First-principles data

C3H9In [P42/n] / r2SCAN+D3(BJ) / theoretical min. direct gap: 4.318 eV
Mg8Pd2Ag4SnSi [C2/m] / LDA / mean density of states in a window of roughly ±0.4 eV centred on E$_{F}$: 0.289 states/eV per atom
IrW [Cmmm, #65], shear strain of +4.5% between the [001] and [100] directions / AM05 / mean density of states in a window of roughly ±0.2 eV centred on E$_{F}$: 0.733 states/eV per atom / average Fermi velocity: 4.022 10⁵ m/s
Ni$_{3}$Pt$_{4}$Cr [I4/mmm, #139] / LDA / lowest optical-branch frequency at the BZ center (negative for an imaginary mode): 87.64 cm⁻¹
AgCu4NiSn2 [Pmm2] / r2SCAN / ΔE$_{f}$: 0.04 eV per atom
MoSnSe$_{4}$ [C2/m, #12] / r2SCAN+rVV10 / reflectance at 589 nm: 27.39 % / refractive index n (λ = 589 nm): 2.318 / optical extinction coefficient at a wavelength of 589 nm: 1.327 / refractive index n (λ = 193 nm): 1.791 / optical extinction coefficient at a wavelength of 193 nm: 2.191
WN (tungsten mononitride) [P6$_{3}$/mmc, #194] / MACE-MPA-0 (machine-learned potential) / cell volume per atom: 10.1 Å³ per atom; vs expt.: WN (P-6m2): volume = 10.23 Å³/atom (diffraction)
CIP [Pmmn, #59] / DD-r2SCANH / theoretical min. direct gap: 5.197 eV